DFT results

[r2SCAN meta-GGA] PtGe3Ni2Si3 in Amm2, orthorhombic: V/N = 15.0 A^3/atom
[DFT (PBEsol)] CaLiH3 in Pm-3m, cubic: electron effective mass = 0.46 mₑ
[r2SCAN meta-GGA] SnAu6Pd in I4/mmm, tetragonal: V/N = 17.7 A^3/atom
[HSE06 hybrid DFT] Mn2CaCs2Te4 in C2/m, monoclinic: theoretical bandgap = 2.85 eV
[vdW-DF-cx] GaRu2W in P4/mmm, tetragonal: formation energy per atom = -0.16 eV atom⁻¹
[EAM (force field)] Al5CuAg2 in Cmmm, orthorhombic: V/N = 16.2 A^3/atom
[PET-OMAD-S (machine-learned potential)] As4Te3 in R-3m, -1.6% biaxial strain in the (0001) plane (remark: doubtful: it relaxed to a cell whose proportions differ from the given one's by over 8%): strain energy = 3.130 meV/atom, average in-plane stress (tensile positive) = -1.225 GPa
[DFT (PBEsol)] Al3In4Sb4As3 in Imm2, orthorhombic (remark: doubtful: the gap is so narrow that the bands may be inverted): electron effective mass = 0.03 mₑ
[r2SCAN meta-GGA] WCuO3F2 in P21/m, monoclinic, at 8 GPa: d_max from O to its first coordination shell = 1.888 angstrom, ΔV/V = -7.710 %
[DFT (PBEsol)] Al3Ga4P4As3 in Imm2, orthorhombic: GH = 45.87 GPa, Hill Young's modulus EH = 115.3 GPa, Poisson's ratio (Voigt–Reuss–Hill average) = 0.257, empirically estimated Vickers hardness = 6.927 GPa, speed of sound (longitudinal, polycrystalline) = 5.962 km/s
[DFT (PBEsol)] hcp nickel in P63/mmc, hexagonal: volumetric mass density = 9.378 g/cc, average nearest-neighbor distance = 2.443 angstrom, lattice parameter along the a axis = 2.443 angstrom, cell parameter along the c axis = 4.020 angstrom, average distance from the Ni site to its 12 nearest neighbors = 2.450 angstrom [experiment: a = 2.495, c = 4.048 Å (hcp, 298 K); Ni (cubic close-packed, Fm-3m): density 8.902 g/cm³ (298 K)]
[DFT (PBEsol)] HgCaKSb in P-43m, cubic: V/N = 30.1 A^3/atom
[PBEsol+D3(BJ)] C14H12N2O4 in P-1, triclinic, at 6 GPa (remark: doubtful): electron effective mass = 3.26 mₑ
[r2SCAN meta-GGA] ordered K0.5Na0.5CuS in Pnnm, orthorhombic: theoretical bandgap = 0.64 eV
[HSE06 hybrid DFT] Hg3Pb2SeTe4 in Immm, orthorhombic (remark: doubtful: it includes the strain energy of another functional's geometry): formation energy per atom = -0.21 eV atom⁻¹
[MS-PBEl] Ga6Co5V in Immm, orthorhombic, (010) plane strained biaxially by +3%: magnetic moment per atom = 0.35 μB per atom
[OFR2] GaRu2La in Cmcm, orthorhombic (remark: doubtful: it includes the strain energy of another functional's geometry): formation energy per atom = -0.28 eV atom⁻¹
[r2SCANh] AuSb3O6 in P2/m, monoclinic, at 10 GPa: theoretical bandgap = 1.35 eV
[r2SCAN meta-GGA] Al6WTi in C2/m, monoclinic, -0.5% uniaxial strain parallel to [100]: d_max from Ti to its first coordination shell = 2.833 angstrom, average transverse strain = 0.088 %
[HISS] CdI2-type titanium ditelluride, uniaxial strain ∥ [11-20]: +1%, transverse dimensions constant: theoretical bandgap = 0.00 eV [experiment: unstrained TiTe2 (P-3m1): band gap 0 eV (metallic, no gap)]
[HSE06 hybrid DFT] RuBa2LiO6 in I4/mmm, tetragonal, lattice fixed to that of LiSr2RuO6: theoretical bandgap = 0.00 eV
[r2SCAN meta-GGA] Zr2IrAu in Pmc21: V/N = 19.4 A^3/atom
[r2SCAN+D3(BJ)] AlZnV4C2 in P-6m2, hexagonal: density of states N(E) averaged over approximately EF ± 0.2 eV = 0.598 states/eV per atom
[HSE06+D3] C4H9NO4S in Pc, monoclinic: lattice parameter along the a axis = 6.977 angstrom, lattice constant b = 4.806 angstrom, cell parameter along the c axis = 12.14 angstrom, volumetric mass density = 1.537 g/cc, average nearest-neighbor distance = 1.144 angstrom, conventional unit cell angle β = 117.5 degrees